Formula, Symmetry, System, Functional, Result, experiment
GaV₃O₈, Cm, -, r²SCAN, lattice parameter a 11.93 angstrom; unit-cell parameter b 3.671 angstrom; cell parameter along the c axis 6.422 angstrom; conventional unit-cell parameter β 106.9 degrees, -
CuCoHf₂Ge₂, P3m1, -, r²SCAN, lattice parameter a 4.084 angstrom; cell parameter along the c axis 6.470 angstrom; theoretical density 11.10 g/cm^3; average nearest-neighbor distance 2.494 angstrom; minimum interatomic distance 2.433 angstrom, -
Al₃Ga₂Sc₃N₈, P3m1, "Fe atom occupying a Ga lattice site (site 2 of 2), 1-in-6 replacement", r²SCAN, lattice parameter a 3.272 angstrom; cell parameter along the c axis 20.92 angstrom; average bond length at the dopant site (4 nearest neighbors) 1.994 angstrom; lattice volume change on a per-atom basis 0.149 %, -
NiPt₂Ru₃, P3m1, -, PBEsol, lattice parameter a 2.705 angstrom; cell parameter along the c axis 12.81 angstrom; theoretical density 15.39 g/cm^3; average nearest-neighbor distance 2.606 angstrom; minimum interatomic distance 2.520 angstrom, -
Ti₂Hf₂S₅Se₃, Pm, "Cl atom occupying a Se lattice site (site 1 of 3), 1-in-6 replacement", r2SCAN+D3(BJ), lattice parameter a 6.169 angstrom; unit-cell parameter b 3.558 angstrom; cell parameter along the c axis 11.88 angstrom; average bond length at the dopant site (3 nearest neighbors) 2.618 angstrom; lattice volume change on a per-atom basis -0.493 %, -
NiTaSi, P6̄2m, -, r²SCAN, lattice parameter a 6.147 angstrom; cell parameter along the c axis 3.667 angstrom; theoretical density 11.12 g/cm^3; average nearest-neighbor distance 2.429 angstrom; minimum interatomic distance 2.353 angstrom, -
orthorhombic SiSe2, Ibam, "Mo substituting for Si, 1 in 12", r2SCAN+D3(BJ), lattice parameter a 5.825 angstrom; unit-cell parameter b 9.873 angstrom; cell parameter along the c axis 5.886 angstrom; average bond length at the dopant site (4 nearest neighbors) 2.379 angstrom; lattice volume change on a per-atom basis 0.624 %, -
Mo₃Nb, P4/mmm, "Hf atom occupying a Nb lattice site, 1-in-8 replacement", r²SCAN, lattice parameter a 4.510 angstrom; cell parameter along the c axis 3.189 angstrom; average bond length at the dopant site (8 nearest neighbors) 2.790 angstrom; lattice volume change on a per-atom basis 0.425 %, -
gamma′-Co₃Ta, -, "Sb atom occupying a Ta lattice site, 1-in-8 replacement", r²SCAN, lattice parameter a 3.606 angstrom; average bond length at the dopant site (12 nearest neighbors) 2.572 angstrom; lattice volume change on a per-atom basis 0.498 %, -
Al₄N₃P, Pm, -, r²SCAN, lattice parameter a 5.286 angstrom; unit-cell parameter b 3.276 angstrom; cell parameter along the c axis 5.751 angstrom; theoretical density 3.017 g/cm^3; average nearest-neighbor distance 1.944 angstrom; conventional unit-cell parameter β 90.52 degrees, -
PtIrScMg, P4mm, -, r²SCAN, lattice parameter a 3.235 angstrom; cell parameter along the c axis 6.142 angstrom, -
AuLiP₂, C2/m, "Zn atom occupying an Au lattice site, 1-in-12 replacement", r²SCAN, lattice parameter a 9.198 angstrom; unit-cell parameter b 3.258 angstrom; cell parameter along the c axis 5.672 angstrom; average bond length at the dopant site (2 nearest neighbors) 2.351 angstrom; lattice volume change on a per-atom basis -0.374 %, -
SnTiS₂Se₂, Imm2, "In atom occupying a Ti lattice site, 1-in-6 replacement", r²SCAN, lattice parameter a 7.220 angstrom; unit-cell parameter b 7.525 angstrom; cell parameter along the c axis 10.63 angstrom; average bond length at the dopant site (6 nearest neighbors) 2.698 angstrom; lattice volume change on a per-atom basis 1.456 %, -
fcc Au, -, "Sc at a substitutional site, 1-in-27 replacement", r²SCAN, lattice parameter a 4.130 angstrom; average bond length at the dopant site (12 nearest neighbors) 2.896 angstrom; lattice volume change on a per-atom basis 0.491 %, -
moissanite-6H (SiC), -, "Ge atom occupying a C lattice site (site 3 of 3), 1-in-24 replacement", r²SCAN, lattice parameter a 3.114 angstrom; cell parameter along the c axis 15.29 angstrom; average bond length at the dopant site (4 nearest neighbors) 2.142 angstrom; lattice volume change on a per-atom basis 3.516 %, -
Mn2Fe, C2/c, -, r²SCAN, lattice parameter a 7.389 angstrom; unit-cell parameter b 4.234 angstrom; cell parameter along the c axis 4.632 angstrom; theoretical density 8.973 g/cm^3; average nearest-neighbor distance 2.356 angstrom; conventional unit-cell parameter β 122.2 degrees, -
HgCdS₂, Pmc2₁, -, r²SCAN, lattice parameter a 4.182 angstrom; unit-cell parameter b 7.225 angstrom; cell parameter along the c axis 6.809 angstrom, -
BeZn3O4, Pmn21, "Ag substituting for Zn (site 1 of 2), 1 in 12", r²SCAN, lattice parameter a 6.298 angstrom; unit-cell parameter b 5.299 angstrom; cell parameter along the c axis 5.028 angstrom; average bond length at the dopant site (4 nearest neighbors) 2.206 angstrom; lattice volume change on a per-atom basis 1.580 %, -
NiSiO3, C2/c, -, HSE06, lattice parameter a 10.01 angstrom; unit-cell parameter b 8.815 angstrom; cell parameter along the c axis 5.308 angstrom; theoretical density 4.146 g/cm^3; average nearest-neighbor distance 1.695 angstrom; conventional unit-cell parameter β 112.7 degrees, -
Nb₈TaTi₂, C2/m, -, r²SCAN, lattice parameter a 13.50 angstrom; unit-cell parameter b 4.720 angstrom; cell parameter along the c axis 7.116 angstrom; theoretical density 8.628 g/cm^3; average nearest-neighbor distance 2.770 angstrom; conventional unit-cell parameter β 120.0 degrees, -
Ni₈Pt₃Fe, P2/m, -, r²SCAN, lattice parameter a 5.139 angstrom; unit-cell parameter b 3.629 angstrom; cell parameter along the c axis 8.130 angstrom, -
Cu₂MgO₃, Pmmn, "N atom occupying an O lattice site (5-fold site), dopant: N, 16.7%", PBEsol, lattice parameter a 3.966 angstrom; unit-cell parameter b 9.312 angstrom; cell parameter along the c axis 3.213 angstrom; average bond length at the dopant site (5 nearest neighbors) 2.057 angstrom; lattice volume change on a per-atom basis -0.734 %, -
beta1-AlCu₃, Fm3̄m, "Si atom occupying a Cu lattice site (next to 4 Al and 4 Cu), 1-in-24 replacement", r²SCAN, lattice parameter a 5.793 angstrom; average bond length at the dopant site (8 nearest neighbors) 2.528 angstrom; lattice volume change on a per-atom basis 0.548 %, -
full-Heusler SnCo₂Mn, -, -, r²SCAN, lattice parameter a 5.951 angstrom, "a = 5.987 Å (polycrystal, X-ray diffraction)"